Computed values

ordered Ge₀.₅Si₀.₅C(010) (Pmc2₁, #26) by r2SCAN meta-GGA → ionization energy 5.41 eV
Cs4TlZr7Ti4Nb7O42 (P1) by HSE06 hybrid DFT → net magnetic moment 0.00 μB/atom
Li4TaNb3O12 (R3) by HSE06 hybrid DFT → calculated band gap 5.13 eV; vs measured: LiNb0.75Ta0.25O3 (alloy, R3c): band gap = 4.1 eV (diffuse reflectance)
silver copper iodide Ag₄CuI₅ (C2/m, #12) by r2SCAN+rVV10 → lowest frequency by r2SCAN with dispersion forces among the optical phonons at the zone's centre and the waves that double the cell 14 cm⁻¹